Calculated properties

Task: estimate the GFN1-xTB (tight binding) result for Al2PAs [Pmn21].
Answer: bulk modulus 69 GPa

Task: estimate the PBE+D3(BJ) result for the β-Sn3N4(0001) surface [P6_3/m, no. 176] (5.2 Å film).
Answer: work function 5.52 eV

Q: What does PBE give for the (100) surface of cementite (Fe3C) [Pnma] (10.0 Å film)?
A: The computed band gap is 0.00 eV.
As measured, bulk Fe3C (Pnma) has a band gap of 0 eV (a metal, no gap).

Task: estimate the PBEsol result for the Cd2ZnS3(11-20) surface [P3m1, no. 156] (6.1 Å film).
Answer: computed band gap 1.87 eV

Q: What does HSE06@PBE give for a two-dimensional structure of ordered GaTe0.5Se0.5 (remark: doubtful)?
A: The electron affinity is 3.70 eV.

Task: estimate the PBE result for the InAlPSb(11-20) surface [R3m, no. 160] (6.3 Å film).
Answer: ionization potential 4.92 eV

Q: What does r2SCAN give for CaMnF4 [I4/mcm]?
A: The largest spin moment on one atom is 4.218 μB.

Q: What does r2SCAN give for the ordered InP0.6Sb0.4(100) surface [Imm2, no. 44] (6.5 Å film)?
A: The mean distance to the nearest neighbour is 2.601 Å, the distance between the film's outermost nuclei is 5.229 Å and the shortest distance between two atoms is 2.526 Å.

Task: estimate the HSE06 result for NbFeSb [F-43m].
Answer: computed band gap 1.21 eV
Experiment gives it a band gap of 0.41 eV (room-temperature FTIR reflectance).

Task: estimate the r2SCAN result for substitutional W on the Nb site (site 4 of 4) in Nb6AsP5 [C2, no. 5] (1 in 30).
Answer: substitution energy 1.24 eV

Task: estimate the LDA result for substitutional Hf on the Sc site in ordered Sc0.5Al0.5N [R-3m, no. 166] (under +2% of biaxial strain in the (0001) plane ({111} on the underlying cubic axes), 1 in 8).
Answer: substitution energy -0.08 eV

Q: What does PBEsol give for the HfCoNiSi2(010) surface [C2/m, no. 12] (7.4 Å film)?
A: The work function is 4.72 eV.

Task: estimate the PBEsol result for the TiSi2-type TiGe2(010) surface (4.3 Å film).
Answer: surface energy 1.66 J/m²

Q: What does PBEsol give for Mn substituting for Sc in ScCd3 [P63/mmc] (1 in 6)?
A: The density of states within about 0.4 eV of the Fermi level is 0.566 states/eV per atom, the spin polarisation near the Fermi level is -5.71 %, the net spin moment of the cell is 3.304 μB and the largest spin moment on one atom is 3.699 μB.

Q: What does MACE-MPA-0 (machine-learned potential) give for a neutral Pb antisite on the Te site in PbCdTe2 [R-3m, no. 166] (28-atom cell, from the pure elements)?
A: The defect formation energy is 1.26 eV.

Task: estimate the rev-vdW-DF2 result for a two-dimensional structure of Sn2PtSSe5 (remark: doubtful).
Answer: ionization potential 5.85 eV

Q: What does PBEsol give for the η-AuSn4(001) surface [Ccce, no. 68] (6.5 Å film)?
A: The work function is 4.06 eV.

Q: What does LDA give for Li6VBr8 [I4/mmm, no. 139]?
A: The lattice constant a is 7.511 Å and the lattice constant c is 10.62 Å.

Task: estimate the PBE+D3(BJ) result for a two-dimensional structure of ordered Sn0.5Ge0.5Se2 [P2/m, no. 10] (2 layers) (remark: doubtful).
Answer: work function 5.67 eV

Q: What does PBE+D3(BJ) give for a sheet of InGa5Se4S2 [Cm] (2 layers)?
A: The cleavage energy is 0.30 J/m².

Q: What does PET-OMAD-S (machine-learned potential) give for In5GaP3As3 [Cm, no. 8]?
A: The shear modulus (Hill average) is 28.47 GPa, the Young's modulus (Hill average) is 73.74 GPa, the highest zone-centre vibration of the computed cell is 328.1 cm⁻¹, the energy of mixing from In2PAs and Ga2PAs in the Cm structure is 9.501 meV/atom, the Poisson's ratio (Hill average) is 0.295 and the Vickers hardness (empirical estimate) is 4.299 GPa.

Task: estimate the PBE result for the MgLaAuAl(110) surface [F-43m, no. 216] (12.7 Å film).
Answer: work function 3.46 eV

Q: What does PBE+D3(BJ) give for In substituting for Si in α-ThSi2-type LaSi2 [I41/amd] (1 in 20)?
A: The density of states within about 0.4 eV of the Fermi level is 0.435 states/eV per atom.

Q: What does PBEsol give for Al3FeCo2Ni2 [I4mm, no. 107]?
A: The net moment is 0.62 μB per atom.

Task: estimate the PBEsol result for a neutral vacancy on the O sublattice (site 1 of 5) in Y2GaVO7 [Cm, no. 8] (33-atom cell).
Answer: largest shift of a host atom 0.267 Å

Task: estimate the r2SCAN+rVV10 result for a two-dimensional structure of SnBiSbTe4 [C2/m, no. 12] (1 layer).
Answer: hole mass (harmonic mean over directions) 0.175 m_e

Q: What does PBE give for the (110) surface of Hf2CN [P4/mmm] (9.1 Å film)?
A: The work function is 3.05 eV.

Task: estimate the rev-vdW-DF2 result for L12 FeNi3 [Pm-3m].
Answer: density of states within about 0.4 eV of the Fermi level 0.893 states/eV per atom, spin polarisation near the Fermi level -58.17 % and largest spin moment on one atom 2.824 μB
In the lab, it shows an ordered moment of 3.1 μB (single crystal, for Fe, 300 K, atomically ordered, neutron scattering).

Task: estimate the MACE-MPA-0 (machine-learned potential) result for the GaAl3N3P(11-20) surface [P3m1, no. 156] (6.6 Å film).
Answer: surface energy 1.07 J/m²

Task: estimate the HSE06@PBE result for the B1 AlN(001) surface (18.2 Å film).
Answer: electron affinity 1.12 eV
Measurements on AlN (P63mc) find an electron affinity of 1.9 eV.

Q: What does HSE06@PBE give for NaAgCl2 [P4/mmm, no. 123]?
A: The computed band gap is 2.80 eV.

Q: What does r2SCAN give for substitutional Ta on the Ti site in tetragonal PbTiO3 [P4mm, no. 99] (25% Ta) (remark: doubtful)?
A: The net spin moment of the cell is 0.125 μB and the largest spin moment on one atom is 0.053 μB.